First-principles data

| Crystal | Symmetry | Case | Functional | Remark | Largest atomic spin magnetic moment [Bohr magnetons] | lab value |
|---|---|---|---|---|---|---|
| ScSbNi2O6 | R3, No. 146 | (11-20) biaxial strain, ε_∥ = -1.5%, ε_⊥ = 0 | r2SCAN+rVV10 | not the ground state | 1.671 | unstrained ScSbNi2O6 (R3): ordered moment = 1.72 μB (for Ni, 4 K, neutron powder diffraction) |
| beta-cobalt pyrophosphate | - | - | rev-vdW-DF2+U | - | 2.782 | - |
| Ni2Ta4S7O5 | Amm2 | - | HSE12 | - | 1.126 | - |
| CaMnTe2O8 | C2/m, No. 12 | - | SCAN+rVV10 | - | 2.680 | - |
| Cu2CdVS2Se2 | Fmm2, No. 42 | - | HISS | - | 1.135 | - |
| CuNbVO6 | P1 | - | M05 | - | 0.695 | - |
| Ni2ZrTiO6 | R3, No. 146 | - | mTASK | - | 1.744 | - |
| V3GaO6 | R3, No. 146 | same cell size and shape as ScV3O6 | HISS | - | 1.711 | - |